Calculated properties

| crystal | space group | case | theory | remark | result | lab value |
|---|---|---|---|---|---|---|
| rhombohedral CsRhSe2 | No. 160 | (11-20)-oriented surface, 7.8 Å film | HSE06 hybrid DFT | - | computed direct gap Eg,dir 1.338 eV | - |
| orthorhombic YTaO4 (yttrium tantalate) | No. 31 | (100)-oriented surface, 10.6 Å film | HSE06 hybrid DFT | doubtful: the cells may differ in a second way, such as a distortion that only some of them made, so their differences needn't come from the stated change | computed direct gap Eg,dir 4.458 eV | bulk YTaO4 (C2/c): band gap = 5.0 eV (transmittance) |
| trigonal ScCuSe2 | No. 156 | (11-20)-oriented surface, 15.5 Å film | HSE06 hybrid DFT | - | computed direct gap Eg,dir 1.962 eV | - |
| Cu4ZrS4 | I-42m | (001) surface, 5.3 Å film | HSE06 hybrid DFT | - | computed direct gap Eg,dir 3.074 eV | - |
| orthorhombic ordered Ba0.5Ca1.5Ge | No. 26 | (010)-oriented surface, 9.0 Å film | HSE06 hybrid DFT | - | computed direct gap Eg,dir 0.524 eV | - |
| triclinic La3AuS6 | No. 2 | (110)-oriented surface, 3.6 Å film | HISS+SOC | - | computed direct gap Eg,dir 2.268 eV | - |
| monoclinic Tl4ZrTe4 | No. 12 | (110)-oriented surface, 8.1 Å film | DFT-LDA | - | computed direct gap Eg,dir 0.995 eV | - |
| tetragonal Rb2TeO2F4 | No. 87 | (101)-oriented surface, 15.3 Å film | HSE06 hybrid DFT | - | computed direct gap Eg,dir 5.418 eV | - |
| trigonal SrPb2Te3 | No. 164 | (10-10)-oriented surface, 11.9 Å film | SOGGA | - | computed direct gap Eg,dir 0.600 eV | - |
| orthorhombic Li2ZrO3 (lithium metazirconate) | No. 65 | (010)-oriented surface, 9.5 Å film | HSEsol | - | computed direct gap Eg,dir 5.739 eV | bulk Li2ZrO3 (C2/c): smallest direct gap = 5.5 eV (powder, UV-vis diffuse reflectance) |
| rhombohedral ordered Ca2NCl0.5I0.5 | No. 166 | - | HSE06 hybrid DFT | - | computed direct gap Eg,dir 3.529 eV | - |
| double perovskite Ca2AlNbO6 | - | (010)-oriented surface, 5.4 Å film | HSE06 hybrid DFT | - | computed direct gap Eg,dir 4.716 eV | - |
| orthorhombic Sn3O4 (tritin tetroxide) | No. 55 | (100)-oriented surface, 18.2 Å film | HSE06 hybrid DFT | - | computed direct gap Eg,dir 1.583 eV | - |
| tetragonal LaAgF4 | No. 123 | (101)-oriented surface, 6.6 Å film | HISS | - | computed direct gap Eg,dir 5.851 eV | - |
| CsClF6 | R-3m | (11-20) surface, 14.3 Å film | PBEsol+D3 | - | computed direct gap Eg,dir 2.822 eV | - |
| monoclinic ordered GeS0.25Se0.75 | No. 11 | - | HSE06 hybrid DFT | - | computed direct gap Eg,dir 1.549 eV; direction-averaged hole mass mh (harmonic mean) 0.444 m_0 | - |
| orthorhombic ordered Mg0.4Zn0.6S0.2Se0.8 | No. 44 | (010)-oriented surface, 8.1 Å film | r2SCAN meta-GGA | - | computed direct gap Eg,dir 2.678 eV | - |
| monoclinic Cs5H4Br | No. 12 | (110)-oriented surface, 13.0 Å film | HSE06 hybrid DFT | - | computed direct gap Eg,dir 2.917 eV | - |
| aragonite (calcium carbonate) | - | (001)-oriented surface, 15.9 Å film | HISS | - | computed direct gap Eg,dir 6.370 eV | - |
| tetragonal AgCuAl2S4 | No. 121 | (100)-oriented surface, 10.6 Å film | r2SCAN meta-GGA | - | computed direct gap Eg,dir 1.105 eV | - |
| tetragonal CdF2 (cadmium(II) fluoride) | No. 136 | (110)-oriented surface, 10.8 Å film | HSEsol+SOC | - | computed direct gap Eg,dir 4.373 eV | bulk CdF2 (Fm-3m): smallest direct gap = 8.4 eV |
| tetragonal FrK2NbO4 | No. 121 | (100)-oriented surface, 9.7 Å film | HSE06 hybrid DFT | - | computed direct gap Eg,dir 4.131 eV | - |
| trigonal K3Cl2I | No. 164 | (11-20)-oriented surface, 11.4 Å film | HSE06 hybrid DFT | - | computed direct gap Eg,dir 4.516 eV | - |
| ordered Sc0.5Al0.5N | - | slab model of the (001) surface, about 8 Å thick ({100} on the underlying cubic axes), with In for the outermost Sc | HSE06 hybrid DFT | - | computed direct gap Eg,dir 2.111 eV | - |